Simulation summary

Q: What does r²SCAN+SOC give for Heusler LuCu2In?
A: The formation energy from the elements is -0.35 eV per atom.

Q: What does DFT (r2SCAN) give for tetragonal MgAl2S4 (magnesium thioaluminate) (P-42m)?
A: The ρ_calc is 2.244 g/cc, the average distance from each atom to its closest neighbor is 2.296 Å, the length of lattice vector a is 5.178 Å, the lattice parameter c is 5.700 Å and the average distance from S to its 3 nearest neighbors is 2.328 Å.

Task: estimate the DFT-LDA result for tetragonal Ta2AuAl (I4/mmm) (remark: without LO-TO splitting).
Answer: maximum zone-center phonon frequency (no LO-TO splitting) 317 1/cm

Task: estimate the DFT (PBEsol) result for tetragonal Ag2HgGeS4 (I-42m) (-3% biaxial strain in the (001) plane).
Answer: wavenumber of the lowest-lying optical phonon at the Brillouin zone centre (negative if imaginary) 24.59 1/cm

Q: What does DFT (PBEsol) give for cubic MgLaNi4 (F-43m)?
A: The intrinsic resistivity at 300 K is 26.3 μΩ·cm.

Q: What does DFT (r2SCAN) give for SrZrAsPO8 (Cm)?
A: The mean atomic volume is 14.5 Å³ per atom.

Task: estimate the DFT (PBEsol) result for ScAgS2 (P-421m).
Answer: compression modulus 80 GPa

Task: estimate the DFT (r2SCAN) result for RuRh2In (Fm-3m).
Answer: magnetic moment per atom 1.07 μB per atom

Q: What does MACE-MPA-0 (machine-learned potential) give for rhombohedral BaLa2Co (R3m)?
A: The formation energy from the elements is -0.06 eV per atom.

Q: What does MACE-MPA-0 (machine-learned potential) give for rhombohedral ordered CuAl0.5Ga1.5O4 (R-3m)?
A: The formation energy from the elements is -1.78 eV per atom.

Task: estimate the hybrid DFT (HSE06) result for cubic Ti2RhZn (Fm-3m).
Answer: compression modulus 165 GPa

Measurements on In2O3 (R-3c) find a volume of 12.61 Å³/atom (diffraction).
Q: What does DFT (PBEsol) give for In2O3 (C2/m)?
A: The mean atomic volume is 12.2 Å³ per atom.

Q: What does DFT (r2SCAN) give for tetragonal ordered K0.5Cs0.5MgAs (P4mm) (remark: without LO-TO splitting)?
A: The maximum zone-center phonon frequency (no LO-TO splitting) is 296 1/cm.

Task: estimate the DFT (PBEsol) result for orthorhombic Pd3Cu2Ge (Cmmm) (-3% uniaxial strain along [010], other dimensions held) (remark: without LO-TO splitting).
Answer: maximum zone-center phonon frequency (no LO-TO splitting) 245 1/cm

Experimentally, Ga2AlN3 (alloy, P63mc) has a band gap of 4.09 eV (film, photoluminescence peak).
Q: What does DD-RSH-CAM give for tetragonal Ga2AlN3 (I-4m2)?
A: The calculated lowest direct band-gap energy E_dir is 4.316 eV.

Task: estimate the hybrid DFT (HSE06) result for trigonal Sn3C3Si2 (P3m1).
Answer: mean density of states in a window of roughly ±0.2 eV centred on E_F 0.157 states/eV per atom